Computed values

Within PBEsol, Ga₂CO [P3m1] (-0.5% [112̄0] uniaxial strain) is found to have a density of states within about 0.2 eV of the Fermi level of 0.123 states/eV per atom, an energy relative to the unstrained cell of 0.157 meV/atom and a uniaxial stress, positive in tension of -0.823 GPa.
Within TPSS, IrCoSi2 [P4/mmm] is found to have a density of states within about 0.2 eV of the Fermi level of 0.701 states/eV per atom and a mean Fermi velocity of 3.256 10⁵ m/s.
Within WC, PtMg2 [Fm-3m] is found to have a density of states within about 0.2 eV of the Fermi level of 0.293 states/eV per atom and a mean Fermi velocity of 9.667 10⁵ m/s.
Within r2SCAN, La2In [P63/mmc] (+3% biaxial strain in the (0001) plane, other dimensions held) is found to have a density of states within about 0.2 eV of the Fermi level of 1.440 states/eV per atom, an energy relative to the unstrained cell of 18.59 meV/atom and a mean in-plane stress, positive in tension of 2.825 GPa.
A sheet of WHfTe4 (on the lattice of WMoTe4) was studied in PBE, where its density of states within about 0.2 eV of the Fermi level equals 0.726 states/eV per atom.
TiGaP [P6̄2m] was studied in LDA, where its density of states within about 0.2 eV of the Fermi level equals 0.719 states/eV per atom.
Within PBEsol, an isolated sheet of GeSc₂Se₂Te₂ (+0.5% equibiaxial in-plane strain) is found to have a density of states within about 0.2 eV of the Fermi level of 0.286 states/eV per atom.
Pt3NiAl4 [R3] (-1.5% uniaxial strain along [11-20]) was studied in PBE (remark: doubtful), where its density of states within about 0.2 eV of the Fermi level equals 0.204 states/eV per atom.
B2 DyZn was studied in WC, where its density of states within about 0.2 eV of the Fermi level equals 8.077 states/eV per atom, its mean Fermi velocity equals 0.465 10⁵ m/s, its spin polarisation near the Fermi level equals -87.92 % and its largest spin moment on one atom equals 4.659 μB.
Within LDA, WHfS3Te [P3m1] (at 2 GPa) is found to have a density of states within about 0.2 eV of the Fermi level of 0.414 states/eV per atom.
Nb₂W₃C₂N₃ [P6̄m2] (under biaxial strain of +2% in the (0001) plane, other dimensions fixed) was studied in PBEsol, where its density of states within about 0.2 eV of the Fermi level equals 0.264 states/eV per atom.
NbCrN [P4/nmm] (-1.5% biaxial strain in the (001) plane, other dimensions held) was studied in rev-vdW-DF2, where its density of states within about 0.2 eV of the Fermi level equals 0.371 states/eV per atom, its energy relative to the unstrained cell equals 13.14 meV/atom and its mean in-plane stress, positive in tension equals -12.94 GPa.
Te [Pm3̄m] (initially C2/m) was studied in rVV10, where its density of states within about 0.2 eV of the Fermi level equals 0.601 states/eV per atom and its mean Fermi velocity equals 15.31 10⁵ m/s.
Within PBE, Li₃SeS₂ [P4/mmm] (under an applied pressure of 10 GPa) is found to have a density of states within about 0.2 eV of the Fermi level of 0.259 states/eV per atom.
Within PBE, Mn₂HgSi [P4/mmm] is found to have a density of states within about 0.2 eV of the Fermi level of 0.666 states/eV per atom, a mean Fermi velocity of 3.321 10⁵ m/s, a spin polarisation near the Fermi level of -43.63 % and a largest spin moment on one atom of 2.342 μB.
In experiments on PdFe (P4/mmm), the ordered moment is 3.01 μB (for Fe, extrapolated from room temperature to 0 K, by neutron diffraction). Within r2SCAN, L10 PdFe is found to have a density of states within about 0.2 eV of the Fermi level of 0.585 states/eV per atom, a mean Fermi velocity of 5.312 10⁵ m/s, a spin polarisation near the Fermi level of -55.20 % and a largest spin moment on one atom of 3.167 μB.
Within PBE, TaMoIn₆ [P4/mmm] (remark: doubtful) is found to have a density of states within about 0.2 eV of the Fermi level of 0.282 states/eV per atom and a spin polarisation near the Fermi level of 24.45 %.
Within PBEsol, HfTaO₄ [P4̄m2] is found to have a density of states within about 0.2 eV of the Fermi level of 0.672 states/eV per atom.
Within LDA, MnFe₂ [P3̄m1] ((0001) biaxial strain, ε = +1.5%) is found to have a density of states within about 0.2 eV of the Fermi level of 1.428 states/eV per atom, a mean Fermi velocity of 2.540 10⁵ m/s, a spin polarisation near the Fermi level of 44.91 % and a largest spin moment on one atom of 2.013 μB.
Within r2SCAN, InBSb2 [R3m] is found to have a density of states within about 0.2 eV of the Fermi level of 0.178 states/eV per atom and a mean Fermi velocity of 4.408 10⁵ m/s.
Ag2CuSn [P-6m2] (at 12 GPa) was studied in LDA, where its density of states within about 0.2 eV of the Fermi level equals 0.286 states/eV per atom.
Cr₂Tl [I4/mmm] (+0.5% [001] uniaxial strain) was studied in LDA, where its density of states within about 0.2 eV of the Fermi level equals 0.915 states/eV per atom and its mean Fermi velocity equals 3.087 10⁵ m/s.
MoSi2-type AlAu₂ [I4/mmm] was studied in PBE, where its density of states within about 0.2 eV of the Fermi level equals 0.241 states/eV per atom and its mean Fermi velocity equals 11.43 10⁵ m/s.
Within PBEsol, AgCu₃Au₂Sn₂ [Amm2] is found to have a density of states within about 0.2 eV of the Fermi level of 0.271 states/eV per atom.